[DFT-HSE06] intermetallic TiNbMoCo (No. 216): total magnetic moment per atom = 0.2 μB/atom
[DFT-HSE06] wolframite nickel tungstate, -1% biaxial strain parallel to (001) (remark: not the ground state): total magnetic moment per atom = 0.3 μB/atom
[DFT-PBEsol] Fe₂Zn₂OSe₃ (No. 21), at the lattice parameters of Fe₂Zn₂OTe₃: total magnetic moment per atom = 0.0 μB/atom
[MVS] Nd2Ni2Ga (Immm): total magnetic moment per atom = 1.3 μB/atom
[DFT-HSE06] intermetallic Ti₂Cu₅Pd (No. 139): total magnetic moment per atom = 0.5 μB/atom
[DFT-r2SCAN] rubidium rhenium chloride (RbReCl₆) (No. 148): total magnetic moment per atom = 0.2 μB/atom
[HISS] MnPtF6 (R-3), +3% uniaxial strain along [11-20]: total magnetic moment per atom = 0.0 μB/atom
[DFT-HSE06] intermetallic CoPt (No. 129), at the lattice parameters of RuPt (remark: doubtful: the cell isn't fully relaxed): total magnetic moment per atom = 1.2 μB/atom; vs experiment: unstrained CoPt (P4/mmm): saturation moment per atom 1.2 μB (magnetization)
[r2SCAN+rVV10] MgVI4 (R-3m), +1.2% uniaxial strain along [11-20]: total magnetic moment per atom = 0.5 μB/atom
[DFT-PBEsol] yttrium molybdenum oxide (YMoO₃) (No. 62), -1.2% [001] uniaxial strain (remark: not the ground state): total magnetic moment per atom = 0.1 μB/atom
[HSE06+D3(BJ)] V₂PtS₄Se₂ (No. 12): total magnetic moment per atom = 0.3 μB/atom